Computed values

crystal, space group, method, V/N [Å³/atom], experiment
TiNb5Ni9, Cm, PET-OMat-S (machine-learned potential), 14, -
Mg3Si2, P43212, PET-MAD-S 1.6 (machine-learned potential), 19, -
WYN3, Ama2, PBEsol, 15, -
Sc2YN3, P4/nmm, PBEsol, 12, -
purple plague (Al2Au), Fm-3m, r2SCAN, 18, volume = 18.00 Å³/atom (diffraction)
PbSn2Nb2TiZr3, Amm2, HSE06, 21, -
BaSrMg5Ag5, Pmmm, SevenNet-0 (machine-learned potential), 24, -
AgAuCa6, I4/mmm, r2SCAN+D3(BJ)-ATM, 32, -